Calculated properties

* Li2SbOF5 (space group P3_1, No. 144), +0.8% (0001) biaxial strain: HSE06@PBE theoretical smallest direct gap 4.494 eV
* Y2CdSe4 (space group P3m1, No. 156), at 1.5 GPa: B3LYP theoretical smallest direct gap 1.658 eV
* ScGa2Al3N6 (space group C2/m, No. 12): PBE0 theoretical smallest direct gap 5.106 eV
* lithium niobate-type zinc metagermanate: GW (G₀W₀@PBE) theoretical smallest direct gap 3.622 eV
* B2NP (space group R3m, No. 160): HSE03 theoretical smallest direct gap 2.167 eV
* CsRbSn2Br6 (space group P4/mmm, No. 123), +3% (100) biaxial strain: HSE06@PBE theoretical smallest direct gap 1.150 eV
* rock-salt CaSe (space group Fm-3m): B3PW91 theoretical smallest direct gap 4.481 eV [experiment: smallest direct gap 4.9 eV]
* TiSSe, two-dimensional crystal: PBE theoretical smallest direct gap 0.841 eV
* In2GaAlO6 (space group P-6m2, No. 187): PBE theoretical smallest direct gap 1.739 eV
* Pb2BiTaO6 (space group Pmm2): r²SCAN+rVV10 theoretical smallest direct gap 1.774 eV
* AlGaV2Se8 (space group C2), +0.75% biaxial strain in the (001) plane: PBE0+D3(BJ)-ATM theoretical smallest direct gap 1.619 eV
* Sr2ZnN2 (space group I4/mmm, No. 139), +1% (100) biaxial strain: HSE06@PBE theoretical smallest direct gap 1.662 eV
* SnSSe (space group P6_3mc, No. 186): GW (G₀W₀@PBE) theoretical smallest direct gap 1.482 eV
* potassium tritelluride (space group Pnma, No. 62): PBE (remark: doubtful: the k-points may have missed a band edge, or a crossing of bands) theoretical smallest direct gap 0.664 eV
* wurtzite zinc oxide, under uniaxial strain of +2.4% in the [0001] direction: HSEsol theoretical smallest direct gap 2.235 eV [experiment: unstrained ZnO (P63mc): band gap 3.2 eV (bulk)]
* rhombohedral potassium niobate, -2.4% axial strain along [11-20] at fixed cross-section: HSE06@PBE theoretical smallest direct gap 4.857 eV
* InGe2SbS5, sheet: HSE06@PBE theoretical smallest direct gap 1.182 eV
* Sr2HfSnO6 (space group Fm-3m), at 3 GPa: PW91 theoretical smallest direct gap 4.272 eV
* RuAsP (space group Pmn2_1, No. 31), under uniaxial strain of -0.75% in the [001] direction: HSE06 theoretical smallest direct gap 1.541 eV
* Ge2Bi2Te5 (space group Cm, No. 8), -1% (100) biaxial strain: PBE theoretical smallest direct gap 0.389 eV
* theta-alumina, +2% (001) biaxial strain: mBJ theoretical smallest direct gap 6.215 eV [experiment: unstrained Al2O3 (α, R-3c): band gap 8.7 eV (single crystal)]
* Ti3GeO8 (space group Cm), +3% biaxial strain in the (100) plane: PBEsol theoretical smallest direct gap 2.553 eV
* CuC5N3H4S (space group P21), at 2 GPa: HSE06 theoretical smallest direct gap 2.444 eV
* zinc blende indium phosphide, biaxially strained by +2.4% in the (110) plane, cell otherwise fixed: HSE06 theoretical smallest direct gap 0.697 eV [experiment: unstrained InP (F-43m): band gap 1.34 eV (298 K)]
* cubic perovskite strontium hafnate: r2SCAN theoretical smallest direct gap 4.250 eV [experiment: SrHfO3 (Pnma): band gap 6.1 eV (film, spectroscopic ellipsometry)]
* Cs2NaBiI6 (space group Fm-3m), +0.75% biaxial strain in the (111) plane: r2SCAN theoretical smallest direct gap 2.813 eV
* 2H β-gallium selenide, -1.5% (0001) biaxial strain: r²SCAN0 theoretical smallest direct gap 3.073 eV [experiment: unstrained GaSe (P63/mmc): smallest direct gap 1.97 eV (powder, diffuse reflectance)]
* cubic perovskite cesium calcium fluoride, biaxially strained by +3% in the (001) plane, cell otherwise fixed: PBE theoretical smallest direct gap 6.593 eV
* SnSi3 (space group P-4m2, No. 115): PBE theoretical smallest direct gap 0.493 eV
* antimony telluride, two-dimensional crystal: HSE06@PBE theoretical smallest direct gap 1.312 eV
* CdZnS2 (space group P3m1, No. 156), -1.2% (0001) biaxial strain: AM05 theoretical smallest direct gap 1.323 eV
* indium(I) iodide, two-dimensional crystal, -0.8% in-plane biaxial strain: PBE theoretical smallest direct gap 1.986 eV